Q: What does PBEsol give for LiAsWO6 (space group Imma)?
A: The theoretical band gap is 2.43 eV.

Q: What does MACE-MPA-0 (machine-learned potential) give for TaLi2SbO6 (space group R-3)?
A: The shear modulus (Hill average) is 95.69 GPa, the Young's modulus (Hill average) is 232.7 GPa, the elastic constant C11 is 255.3 GPa, the elastic constant C12 is 56.61 GPa, the elastic constant C13 is 89.43 GPa and the elastic constant C33 is 247.2 GPa.

Q: What does PET-OMat-S (machine-learned potential) give for TaNbP2 (space group Imm2) (remark: without LO-TO splitting)?
A: The top optical phonon is 382 cm-1.

Task: estimate the LDA result for CuCo (space group Fd-3m) (remark: doubtful: it includes the strain energy of another functional's geometry).
Answer: energy relative to the R-3m order -7.788 meV/atom

Q: What does PBE give for Mg3Pb2As2O2 (space group I4/mmm) (remark: doubtful: it includes the strain energy of another functional's geometry)?
A: The energy of formation is -0.93 eV/atom.

Q: What does PBE give for Mn2Co3Pd3 (space group P-4m2) (on the lattice of Mn2Co3Ni3)?
A: The net moment is 1.12 μB/atom.

Task: estimate the PBE result for SnGe2Si (space group Cm) (ordering with Cm symmetry, 50% of pairs unlike).
Answer: volume 25.8 Å³/atom

Task: estimate the MACE-MPA-0 (machine-learned potential) result for Ni8PtFe3 (space group Pmmm).
Answer: energy of formation -0.11 eV/atom

Q: What does LDA give for AlGa2InP4 (space group Amm2) ((100) in-plane biaxial strain of -3%)?
A: The theoretical smallest direct gap is 0.891 eV.

Q: What does MACE-MPA-0+D3(BJ) (machine-learned potential) give for Mo2SSe2Te (space group P3m1) ((0001) in-plane biaxial strain of +1%)?
A: The volume is 21.0 Å³/atom.

Task: estimate the PBE result for NaKCl2 (space group P-3m1) ((0001) in-plane biaxial strain of +0.75%).
Answer: theoretical smallest direct gap 4.891 eV

Q: What does PBE+D3(BJ) give for GeSiS4 (space group I-4) (remark: doubtful: it includes the strain energy of another functional's geometry)?
A: The energy of formation is -0.59 eV/atom.

Q: What does r2SCAN give for MoW2ZrN4 (space group P3m1) (+1% uniaxial deformation along [11-20])?
A: The lattice constant a is 2.895 Å, the lattice constant c is 11.63 Å, the density is 11.94 g/cm³, the mean distance to the nearest neighbour is 2.184 Å, the shortest distance from W to its first shell of neighbours is 2.163 Å and the longest distance from W to its first shell of neighbours is 2.213 Å.

Task: estimate the PBEsol result for HfZn2SiO6 (space group R3).
Answer: hole mass (harmonic mean over directions) 2.901 m_e

Task: estimate the MACE-MPA-0 (machine-learned potential) result for Ga2InAlO6 (space group R3).
Answer: shear modulus (Hill average) 82.62 GPa, Young's modulus (Hill average) 215.9 GPa, elastic constant C11 332.0 GPa, elastic constant C12 152.4 GPa, elastic constant C13 108.4 GPa and elastic constant C33 285.4 GPa

Task: estimate the PBE+D3(BJ) result for chalcopyrite GaCuTe2.
Answer: theoretical smallest direct gap 0.371 eV
As measured, it has a band gap of 1.23 eV (chalcopyrite).

Task: estimate the PBE result for MgO (space group Fm-3m).
Answer: theoretical band gap 4.74 eV
In the lab, it shows a band gap of 7.67 eV (ground-state structure, not zinc-blende).

Q: What does PET-OMat-S (machine-learned potential) give for In2Te3 (space group C2/m) (remark: doubtful: it includes the strain energy of another functional's geometry)?
A: The energy relative to the R-3m structure is 22.71 meV/atom.

Q: What does PBEsol give for Tl6SiGeF14 (space group Cmmm) (4.5 GPa) (remark: doubtful)?
A: The mean electron mass is 0.47 m_e.

Q: What does PBEsol give for Al4SbPAs2 (space group Pm) (remark: without LO-TO splitting)?
A: The top optical phonon is 402 cm-1.

Task: estimate the SevenNet-l3i5 (machine-learned potential) result for Ag2NiPd (space group Pmmm) ((010) in-plane biaxial strain of +1.6%).
Answer: volume 15.9 Å³/atom

Q: What does PBE give for PdCo8Fe3 (space group P2/m) ((010) in-plane biaxial strain of +2%)?
A: The density of states within about 0.4 eV of the Fermi level is 1.068 states/eV per atom, the spin polarisation near the Fermi level is -51.54 % and the largest spin moment on one atom is 2.686 μB.

Q: What does rev-vdW-DF2 give for ZrHf2Se4Te2 (space group P3m1) ((0001)-plane biaxial strain: +2%, cell clamped out of plane)?
A: The theoretical band gap is 0.00 eV.

Task: estimate the PBEsol result for InAl5P2As4 (space group Pmm2).
Answer: lattice constant a 4.011 Å, lattice constant b 4.019 Å, lattice constant c 17.03 Å, density 3.698 g/cm³, mean distance to the nearest neighbour 2.438 Å and shortest distance from In to its first shell of neighbours 2.529 Å

Q: What does rev-vdW-DF2 give for TiSiC2 (space group R3m)?
A: The hole mass (harmonic mean over directions) is 1.415 m_e.

Task: estimate the PBE result for InLiTl2Cl6 (space group P-3m1).
Answer: mean electron mass 0.91 m_e

Task: estimate the PBE result for V2STe2 (space group P3m1).
Answer: volume 22.4 Å³/atom

Task: estimate the CHGNet 0.3.0 (machine-learned potential) result for CoCuAl3 (space group I4mm) (+2% biaxial strain in the (001) plane, other dimensions held).
Answer: energy relative to the unstrained cell 7.392 meV/atom and mean in-plane stress, positive in tension 4.260 GPa

Task: estimate the GFN1-xTB (tight binding) result for ZrTi3N4 (space group Pm-3m) (+2% uniaxial strain along [001]).
Answer: energy relative to the unstrained cell 4.022 meV/atom and uniaxial stress, positive in tension 6.126 GPa

Task: estimate the PBEsol result for BaF2 (space group Pnma) (lattice fixed to that of PbF2).
Answer: theoretical smallest direct gap 7.061 eV
Experimentally, unstrained BaF2 (Fm-3m) has a smallest direct gap of 11.0 eV (far-UV reflectance).

Task: estimate the PBE+D3(BJ) result for Sb2As2Se3Te3 (space group Pm) (+1.2% uniaxial deformation along [100]).
Answer: longest distance from Te to its first shell of neighbours 3.293 Å and mean transverse strain -0.544 %

Task: estimate the PBE result for Ti4ScHf3Si8 (space group Pm) ((001)-plane biaxial strain: +2.4%, cell clamped out of plane).
Answer: density of states within about 0.4 eV of the Fermi level 0.432 states/eV per atom